[PBE0] A15 Cr3Ga [Pm-3n]: a-axis length = 4.984 Å; vs experimental value: a = 4.652 Å